DFT results

trigonal MgOHBr (No. 156) was studied in HSE06+D3, where its magnetic moment per atom equals 0.00 μB per atom. Within r2SCAN meta-GGA, RbBa2HfO4F (I4/mcm) is found to have a magnetic moment per atom of 0.00 μB per atom. orthorhombic TcMnO3 (No. 62) was studied in r2SCAN+U, where its volumetric mass density equals 6.21 g cm⁻³ and its energy relative to competing phases equals 11 meV/atom. trigonal Ga6Pt2Pd (No. 164) was studied in r2SCAN meta-GGA, where its magnetic moment per atom equals 0.00 μB per atom. cubic Nd3CaTe4 (No. 221) was studied in r2SCAN meta-GGA, where its lowest plasma energy E_p over electric-field directions equals 4.90 eV, its ratio of the second-largest to the largest principal plasma energy equals 1, its flat-surface solar absorptance equals 51 %, its visible light transmission (VLT) at 200 nm film thickness equals 12 %, its plasmonic figure of merit −ε′/ε″ at 555 nm equals 0.00 and its reflectivity at 555 nm equals 7 %. Within r2SCAN meta-GGA, monoclinic Ac2O3 (No. 12) is found to have a V/N of 18.5 Å^3/atom. As measured, Ac2O3 (P-3m1) has a volume of 18.16 Å³/atom (diffraction). Within r2SCAN+rVV10, orthorhombic Be3PoTe2 (No. 36) is found to have an a-axis lattice thermal conductivity at 300 K (r2SCAN, phonon BTE) of 24.94 W/m-K, a lattice thermal cond. κ_latt ∥ b (T = 300 K, r2SCAN, Boltzmann eq.) of 26.24 W/m-K, a c-axis κ_lat at 300 K from first-principles Boltzmann transport (r²SCAN) of 30.52 W/m-K, a phonon mean free path at 50% cumulative lattice thermal conductivity at 300 K (BTE, r2SCAN) of 142.7 nm, an isotropic average of the lattice thermal conductivity tensor at 300 K without isotopic disorder (phonon Boltzmann equation, r2SCAN meta-GGA) of 35.24 W/m-K and a 4ph scattering rate Γ_4ph normalised by the total rate for heat-carrying modes at 300 K (BTE with r2SCAN force constants) of 7.2 %. Within r2SCAN meta-GGA, tetragonal Mo3TiN (No. 129) is found to have a volumetric mass density of 8.70 g cm⁻³, an energy relative to competing phases of 90 meV/atom, an atomization energy per atom of 5.96 eV/atom and a DOS(E_F) of 0.55 per eV per atom. tetragonal Ta3N4 (No. 119) was studied in r2SCAN+rVV10, where its ratio of the second-largest to the largest principal plasma energy equals 1, its flat-surface solar absorptance equals 55 %, its visible light transmission (VLT) at 10 nm film thickness equals 37 %, its plasmonic figure of merit −ε′/ε″ at 633 nm equals 0.00, its reflectivity at 633 nm equals 37 % and its reflectivity difference ΔR between polarisations at λ = 633 nm equals 1 points. rhombohedral Sn3HfS6 (No. 160) was studied in r2SCAN+rVV10, where its bulk modulus equals 36 GPa. tetragonal SnZnSe3 (No. 122) was studied in r2SCAN+rVV10, where its magnetic moment per atom equals 0.00 μB per atom. Within r2SCAN+rVV10, an orthorhombic GaMgSbSe(0 1 1) slab (No. 25) is found to have a surface energy γ of 0.84 J m-2. monoclinic Nb6TiTl12Li2O24 (No. 12) was studied in r2SCAN with independent particles and HSE06's gap, at 589 nm, where its double refraction at 589 nm (if that is longer than the direct-gap wavelength) equals 0.080 and its n at 589 nm (for ħω < direct E_g) equals 2.21. Within r2SCAN meta-GGA, a rhombohedral Al18Fe8Si5(11-20) slab (No. 148) (no spin) (remark: may be polar) is found to have a surface energy γ of 1.73 J m-2. monoclinic NaK2SbSeS3 (No. 4) was studied in r2SCAN+rVV10, where its wavenumber of the lowest optical phonon at the Γ point equals 41 cm⁻¹, its maximum phonon frequency ω_max at Γ (with NAC) equals 388 cm⁻¹ and its mean infrared-active phonon frequency equals 104 cm⁻¹. tetragonal Fe6Ta4HfSb5 (No. 82) was studied in r2SCAN meta-GGA, where its G-modulus equals 94 GPa and its elastic modulus (E) equals 240 GPa. Within Boltzmann equation in the hybrid HSE06, ScGa3HO5 (C2/m) (temperature: 300) is found to have an average κ_L at 300 K (HSE06, BTE) of 13.01 W/m-K, a lowest directional lattice thermal conductivity at 300 K from the Boltzmann transport equation with HSE06 of 5.59 W/m-K, a max/min LTC anisotropy at 300 K (DFT-HSE06 + BTE) of 4.45, an average phonon broadening relative to mode frequency at 300 K from the BTE with the HSE06 hybrid functional of 1.26 % and a relative coherence contribution to the lattice thermal conductivity at 300 K (BTE, HSE06) of 2.33 %. TaOBr3 (P21/m) was studied in r2SCAN meta-GGA, where its volumetric mass density equals 4.23 g cm⁻³ and its atomization energy per atom equals 4.61 eV/atom. Within r2SCAN meta-GGA, a triclinic GeSb4SiO13B2(0 1 0) slab (No. 1) is found to have a surface energy γ of 0.33 J m-2. Within r2SCAN meta-GGA, tetragonal GaMg (No. 136) is found to have a volumetric mass density of 3.60 g cm⁻³, an energy relative to competing phases of 178 meV/atom, an atomization energy per atom of 2.27 eV/atom and a DOS(E_F) of 0.38 per eV per atom. trigonal ordered GeSb0.5As1.5 (No. 156) was studied in r2SCAN+rVV10, with independent particles, where its thin-film extinction coefficient (k) at λ = 365 nm equals 2.55 and its 365 nm refractive index (RI) of the film equals 4.13. The (21-30) surface of TiMo2 (P-3m1) was studied in r2SCAN+rVV10, where its workfunction equals 4.30 eV. Co4Zn9 (I-43m) was studied in PBEsol, Reuss's bound at 300 K, where its Reuss lower bound on the bulk modulus at T = 300 K from GGA-PBEsol equals 114.5 GPa. Within r2SCAN, with independent particles, double perovskite Sr2AlTaO6 (Fm-3m) (gap: own) is found to have a largest principal value of the long-wavelength refractive index n_∞ of 2.05 and a single-oscillator energy E_0 of 8.5 eV. Within r2SCAN meta-GGA, trigonal Bi2Ge2Te5 (No. 164) is found to have a V/N of 33.5 Å^3/atom. Within the bands' velocities (r2SCAN, with PBEsol's spin-orbit correction), rhombohedral PaTh3C4 (No. 166) (spin-orbit: if heavy) is found to have a bare plasma frequency from the r2SCAN functional, after any correction for spin-orbit effects of 2.85 eV. a tetragonal Bi2O2Te(0 0 1) slab (No. 139) was studied in r2SCAN+rVV10 (remark: may be polar), where its surface energy γ equals 1.17 J m-2. Within Boltzmann equation in r2SCAN+rVV10, monoclinic SnPtS4 (No. 13) is found to have a ratio of coherence conductivity κ_c to total lattice thermal conductivity κ_L at 300 K (BTE with the r2SCAN functional) of 1.00 %, a κ_L anisotropy (max/min) at 300 K from the r²SCAN phonon BTE of 20.58, a worst-direction phonon thermal conductivity k_ph at 300 K (Boltzmann transport, r2SCAN) of 1.63 W/m-K, an average phonon linewidth-to-frequency ratio at 300 K from the Boltzmann transport equation with r2SCAN of 0.80 % and an average lattice thermal conductivity at 300 K (r2SCAN+rVV10) of 21.9 W/m-K. half-Heusler TaFeSb (F-43m) was studied in r2SCAN meta-GGA, where its formation energy equals -0.19 eV/atom. ZrTiN2 (R-3m) was studied in r2SCAN+rVV10, where its magnetic moment per atom equals 0.00 μB per atom. Within r2SCAN+rVV10, tetragonal AuZnCuI4 (No. 82) is found to have a volumetric mass density of 6.17 g cm⁻³, an energy relative to competing phases of 73 meV/atom and an atomization energy per atom of 2.50 eV/atom. cubic Al2Sc6N (No. 225) was studied in r2SCAN, with independent particles, where its thin-film extinction coefficient (k) at λ = 365 nm equals 1.79 and its 365 nm refractive index (RI) of the film equals 1.80.